{"formula": "D03-ordered triiron aluminide", "xc": "EAM (force field)", "V/N [Å3/atom]": 12.5}
{"formula": "Cu3TaS2Te2", "sg": "Cmm2", "xc": "DFT-LDA", "V/N [Å3/atom]": 21.8}
{"formula": "β-gallium(III) oxide", "sg": "No. 12", "lab value": "volume = 10.44 Å³/atom (273 K, diffraction)", "xc": "SevenNet-l3i5+D3(BJ) (machine-learned potential)", "V/N [Å3/atom]": 10.8}
{"formula": "Rh (rhodium metal)", "lab value": "volume = 13.75 Å³/atom (diffraction)", "xc": "r²SCAN", "V/N [Å3/atom]": 13.7}